Within r2SCAN0, Ag2BrI (P4/mmm) is found to have a volume per atom of 26.6 Å³ per atom.
Rb2MgMnF6 (P4/mmm) was studied in DFT-r2SCAN (remark: not the ground state), where its volume per atom equals 14.2 Å³ per atom.
In5Ga3Se7S (P3m1) (+2.4% biaxial strain in the (0001) plane) was studied in HSE06+D3, where its volume per atom equals 28.7 Å³ per atom.
Nb3CoNi2Si3 (P3m1) was studied in SevenNet-0 (machine-learned potential), where its volume per atom equals 15.2 Å³ per atom.
TeAsI (P2_1/m) was studied in MACE-MPA-0+D3(BJ) (machine-learned potential), where its volume per atom equals 32.0 Å³ per atom.
Within r2SCAN+rVV10, C16H4F10N4 (P-1) (at 2 GPa) is found to have a volume per atom of 9.5 Å³ per atom. Experimentally, C16H4F10N4 (P-1) at ambient pressure has a volume of 10.82 Å³/atom (100 K, diffraction).
Within DFT-r2SCAN, Sr2AgAuBi2 (P-4m2) (+2% uniaxial strain along [100]) is found to have a volume per atom of 30.7 Å³ per atom.
Ca2Ir4InGe3 (P-4m2) (-3.6% axial strain in the [001] direction) was studied in DFT-PBEsol, where its volume per atom equals 18.3 Å³ per atom.
Within PET-OMat-S (machine-learned potential), PtCu (Pm-3m) is found to have a volume per atom of 13.7 Å³ per atom.
TaW5Mo (Fmm2) was studied in DFT-PBEsol, where its volume per atom equals 15.9 Å³ per atom.
Within DFT-PBEsol, La4RhZn3 (Pmm2) is found to have a volume per atom of 25.0 Å³ per atom.
Ge3S2Te4 (P3m1) (at 1 GPa) was studied in r2SCAN+rVV10, where its volume per atom equals 24.5 Å³ per atom.
Within DFT-r2SCAN, Zr7C3N4 (R-3m) (-0.5% axial strain in the [11-20] direction) is found to have a volume per atom of 12.5 Å³ per atom.
RaN2 (C2/c) ((010) in-plane biaxial strain of +1.5%) was studied in DFT-PBEsol, where its volume per atom equals 19.7 Å³ per atom.
TiNbPd8 (P4/m) (P = 6 GPa) was studied in HISS, where its volume per atom equals 14.5 Å³ per atom.
Within DFT (LDA), CrCo4Al3 (P4/mmm) is found to have a volume per atom of 10.9 Å³ per atom.
Within DFT-r2SCAN, Hf8Ir4As3P (Cm) is found to have a volume per atom of 18.5 Å³ per atom.
Within rVV10, MgZn2Cl6 (C2/m) ((001) in-plane biaxial strain of -0.75%) is found to have a volume per atom of 21.7 Å³ per atom.
Within PET-OMat-S (machine-learned potential), Ga2Sn4BiAs (Aem2) ((001) in-plane biaxial strain of +2.4%) is found to have a volume per atom of 33.6 Å³ per atom.
V3Si5Ge (C2) was studied in r2SCAN+SOC, where its volume per atom equals 12.8 Å³ per atom.
Within DFT-PBEsol, NpPt (Cmcm) (+1% biaxial strain in the (001) plane) is found to have a volume per atom of 21.4 Å³ per atom.
FeRh2In (Fm-3m) was studied in PET-OMat-S (machine-learned potential), where its volume per atom equals 15.3 Å³ per atom.
Y2FeC2 (C2/m) ((001) in-plane biaxial strain of +3%) was studied in PET-OMat-S (machine-learned potential), where its volume per atom equals 16.2 Å³ per atom.
NaCl-type scandium phosphide was studied in DFT-r2SCAN, where its volume per atom equals 18.9 Å³ per atom. When ScP (Fm-3m) is measured, the volume is 18.74 Å³/atom (diffraction).
NaAg3HfTe4 (P-43m) (+0.8% axial strain in the [001] direction) was studied in DFT-r2SCAN, where its volume per atom equals 32.6 Å³ per atom.
Within r2SCAN+rVV10, vanadium ditelluride (P6_3mc) (remark: doubtful) is found to have a volume per atom of 26.4 Å³ per atom. In the lab, VTe2 (C2/m) shows a volume of 24.47 Å³/atom (diffraction).
Within DFT-PBEsol, Mg3HfRh8 (P3m1) is found to have a volume per atom of 15.6 Å³ per atom.
Within DFT-PBEsol, AuSn4 (I41/a) is found to have a volume per atom of 25.2 Å³ per atom. Measurements on AuSn4 (Aea2) find a volume of 24.84 Å³/atom (diffraction).
Li2CrBr4 (C2/m) (+0.8% biaxial strain in the (010) plane) was studied in DFT-HSE06, where its volume per atom equals 24.4 Å³ per atom.
Within DFT-PBEsol, RhPdIn2 (Pm-3m) is found to have a volume per atom of 16.7 Å³ per atom.
MnFe8Co3Pd4 (P4mm) was studied in DFT-PBEsol, where its volume per atom equals 12.0 Å³ per atom.
Ba2HfZrF12 (C222) was studied in DFT-HSE06, where its volume per atom equals 15.0 Å³ per atom.